compound, space group, system, lab value, functional, result
Cr2B3, Cmcm, +1% uniaxial strain along [010], unstrained Cr2B3 (Cmcm): volume = 8.10 Å³/atom (diffraction), SevenNet-l3i5 (machine-learned potential), volume 7.9 Å3/atom
cubic Cs3SO4H, P-43m, fixed Cs3SO4F cell, -, SevenNet-l3i5 (machine-learned potential), polycrystalline shear modulus in the Voigt-Reuss-Hill approximation 11.86 GPa; polycrystalline Young's modulus (Hill) 30.37 GPa; elastic stiffness constant C11 38.43 GPa; elastic stiffness constant C12 15.38 GPa; elastic stiffness constant C44 12.08 GPa; polycrystalline Poisson's ratio ν (Hill average) 0.281
monoclinic C6H6O4, P21, at a pressure of 4 GPa, -, r²SCAN+D3(BJ), harmonic mean of the directional hole effective masses 2.419 m_0
orthorhombic NiAg, Pmma, -, -, DFT-r2SCAN, reflectance at 589 nm 57.82 %; real part of the complex refractive index at 589 nm 2.184; extinction coefficient k at 589 nm 3.251; real part of the complex refractive index at 193 nm 1.037; extinction coefficient k at 193 nm 1.344
trigonal Ga4Al2As3Bi3, P3m1, fixed Ga4Al2As3Sb3 cell, -, PET-OMAD-S (machine-learned potential), elastic stiffness constant C44 20.31 GPa; polycrystalline Poisson's ratio ν (Hill average) 0.340; longitudinal wave velocity of the polycrystalline aggregate 3.747 km/s; transverse wave speed c_T in a polycrystalline solid 1.847 km/s; θ_D^el 209.2 K
ZrRhAgSn, F-43m, -, -, DFT-PBEsol, density of states N(E) averaged over approximately E_F ± 0.2 eV 0.288 states/eV per atom; mean magnitude of the group velocity on the Fermi surface 2.762 10⁵ m/s; elastic stiffness constant C11 149.3 GPa; elastic stiffness constant C12 159.3 GPa; elastic stiffness constant C44 59.08 GPa
TiTa3SSe7, Pm, -, -, r²SCAN+D3(BJ), density of states N(E) averaged over approximately E_F ± 0.4 eV 0.595 states/eV per atom
tetragonal Ti2InSi, P4/mmm, -, -, DFT-PBEsol, elastic stiffness constant C13 78.06 GPa; elastic stiffness constant C33 218.3 GPa; elastic stiffness constant C44 78.27 GPa; polycrystalline Poisson's ratio ν (Hill average) 0.325; longitudinal wave velocity of the polycrystalline aggregate 5.553 km/s; transverse wave speed c_T in a polycrystalline solid 2.829 km/s